DFT results

## zincblende ZnO
AM05 results
polycrystalline longitudinal elastic wave velocity vl: 5.862 km s⁻¹
polycrystalline shear wave velocity: 2.673 km s⁻¹
θD from the mean sound velocity: 392.8 K
observed: ZnO (P63mc): longitudinal speed of sound = 6.4 km/s (300 K); ZnO (wurtzite, P63mc): transverse speed of sound = 2945 m/s, Debye temperature = 416 K (calorimetric, low-temperature limit)

## monoclinic GaIn4BP3As3 [Cm]
PET-MAD-S 1.6 (machine-learned potential) results
polycrystalline longitudinal elastic wave velocity vl: 4.802 km s⁻¹
polycrystalline shear wave velocity: 2.683 km s⁻¹
θD from the mean sound velocity: 311.8 K

## bcc Fe [Im-3m]
GGA-PBE results
polycrystalline longitudinal elastic wave velocity vl: 6.051 km s⁻¹
polycrystalline shear wave velocity: 3.180 km s⁻¹
θD from the mean sound velocity: 471.1 K
observed: longitudinal speed of sound = 5.84 km/s, transverse speed of sound = 3.2 km/s (isotropic average), Debye temperature = 464 K (single crystal, from elastic constants, from literature single-crystal elastic constants)

## orthorhombic NbLi3Te2S2 [Cmm2]
GGA-PBEsol results
polycrystalline longitudinal elastic wave velocity vl: 2.426 km s⁻¹
polycrystalline shear wave velocity: 1.310 km s⁻¹
θD from the mean sound velocity: 139.1 K